Compound & Symmetry & Case & Functional & Remark & Result & measured \\
\hline
trigonal TaRe2S5Se & P3m1 & - & rVV10 & - & density ρ 7.591 g/cm^3; average distance from each atom to its closest neighbor 2.461 Å; lattice constant a 3.342 Å; c-axis length 17.92 Å; Re-site bond length averaged over the 6 nearest neighbours 2.458 Å & - \\
trigonal HfFeS2 & P-31m & - & r²SCAN & not the ground state & density of states within about 0.4 eV of the Fermi energy 0.614 states/eV per atom; degree of spin polarisation around EF -28.41 %; frequency of the highest optical mode at Γ in the computed cell 380.2 1/cm; largest atomic spin magnetic moment 3.012 μB & - \\
rhombohedral AlB3As4 & R3m & at 8 GPa & r²SCAN & - & lowest optical phonon frequency at Γ (imaginary shown as negative) 70.25 1/cm & - \\
NaLa2TaO6 & P21/c & +0.75% shear strain between [010] and [100] & GGA-PBEsol & - & energy relative to the unstrained structure 0.130 meV per atom; shear stress τ 0.406 GPa & - \\
trigonal Hf2TiGeC4 & P3m1 & - & HSE & - & theoretical direct gap Eg,dir 1.875 eV; hole eff. mass (directional harmonic avg.) 1.242 m_e & - \\
tetragonal Cs2Rb2OIBr & I4mm & - & GGA-PBEsol & - & lowest optical phonon frequency at Γ (imaginary shown as negative) 29.37 1/cm & - \\
InAuSb2 & P-4m2 & - & r²SCAN & without LO-TO splitting & highest-frequency Γ mode without LO–TO splitting 187 1/cm & - \\
Au4H4SeS3 & Cm & - & HSE06+D3(BJ) & doubtful: the cell and its end members may not have kept one structure & E_mix (ref. AuHS and AuHSe, both Aem2) 2.269 meV per atom & - \\
orthorhombic Sc9Ni2Pd & Immm & - & GGA-PBEsol & - & formation enthalpy -0.3 eV atom⁻¹ & - \\
cubic RuCuP & F-43m & on the lattice of RuPdP & optB88-vdW & - & density of states within about 0.2 eV of the Fermi energy 0.571 states/eV per atom; average band velocity magnitude at EF 5.603 10⁵ m/s & - \\
Hf3Se4Te2 & C2/m & - & r²SCAN+D3(BJ) & - & formation enthalpy -1.4 eV atom⁻¹ & - \\
monoclinic BiY3Se6 & Pm & - & rVV10 & - & hole eff. mass (directional harmonic avg.) 1.132 m_e & - \\
tetragonal ZrSi2Ge & I4/mmm & on the lattice of ZrGa2Ge & r²SCAN+rVV10 & - & density of states within about 0.2 eV of the Fermi energy 0.498 states/eV per atom; average band velocity magnitude at EF 6.308 10⁵ m/s & - \\
orthorhombic RuC2 & Immm & - & MACE-MPA-0 (machine-learned potential) & - & formation enthalpy 0.9 eV atom⁻¹ & - \\
trigonal HfTi2GeC4 & P3m1 & on the lattice of HfTi2SiC4 & HSE & - & theoretical band gap 1.4 eV & - \\
monoclinic AlSbO4 & P21/c & - & GGA-PBEsol & - & V/N 10 Å³ per atom & - \\
rhombohedral NbS2 & R-3m & - & r²SCAN+rVV10 & without LO-TO splitting & highest-frequency Γ mode without LO–TO splitting 400 1/cm & NbS2 (3-layer polytype, R3m): highest zone-centre phonon = 450 cm⁻¹ (Raman spectroscopy) \\
rhombohedral PtAuAg2 & R3m & - & GGA-PBEsol & - & formation enthalpy 0.0 eV atom⁻¹ & - \\
trigonal ordered Ga0.75Al0.25N & P3m1 & +2.4% biaxial strain in the (0001) plane, other dimensions held & DD-r²SCANH & - & theoretical band gap 3.7 eV & Ga0.75Al0.25N (alloy, P63mc): band gap = 3.95 eV (film, 106 nm, 300 K, spectroscopic ellipsometry) \\
trigonal CsPbInCl6 & P312 & - & HSE & - & theoretical direct gap Eg,dir 4.820 eV & - \\
cubic CuTiF6 & Fm-3m & - & PBEsol+SOC & - & magnetic moment 0.1 μB/atom & - \\
CrGa2S4 & P-3m1 & - & LDA+U & - & theoretical band gap 0.0 eV & - \\
monoclinic MgZn5CdO7 & Cm & - & r²SCAN & - & density ρ 5.535 g/cm^3; average distance from each atom to its closest neighbor 1.983 Å; lattice constant a 23.48 Å; b 3.262 Å; c-axis length 4.600 Å; interaxial angle β in the conventional cell 101.3 deg & - \\
Mn2CoSn & F-43m & -2% biaxial strain in the (111) plane & optB88-vdW & - & theoretical band gap 0.0 eV & - \\
orthorhombic Ca8SeSTe6 & Pmm2 & - & GGA-PBEsol & - & mean electronic dielectric constant ε∞ 4.975; polarization-averaged long-wavelength refractive index 2.230 & - \\
10H-ZnS & P63mc & -2.4% biaxial strain in the (0001) plane & GGA-PBEsol & - & V/N 19 Å³ per atom & unstrained ZnS (10-layer polytype, P63mc): volume = 19.76 Å³/atom (diffraction) \\
trigonal Bi4Sb2S3 & P-3m1 & - & LDA & - & second-order elastic constant C13 34.40 GPa; second-order elastic constant C33 58.05 GPa; second-order elastic constant C44 41.59 GPa; Poisson's ratio (Hill) 0.248 & - \\
rock-salt PbSe & Fm-3m & +2.4% biaxial strain in the (110) plane, other dimensions held & HSE & - & theoretical band gap 0.8 eV & unstrained PbSe (Fm-3m): band gap = 0.28 eV (direct) \\
trigonal Ge3S2Se2Te2 & P3m1 & - & HSE & doubtful: it includes the strain energy of another functional's geometry & formation enthalpy 0.0 eV atom⁻¹ & - \\
trigonal Al2Tl2SSe3 & P3m1 & - & optPBE-vdW & - & V/N 24 Å³ per atom & - \\
CdI2-type SiS2 & - & +3% biaxial strain in the (0001) plane & LDA & - & energy relative to the unstrained structure 22.93 meV per atom; average in-plane stress (tensile positive) 6.652 GPa & - \\
trigonal MgPb7SSe7 & P3m1 & - & GGA-PBEsol & - & formation enthalpy -0.5 eV atom⁻¹ & - \\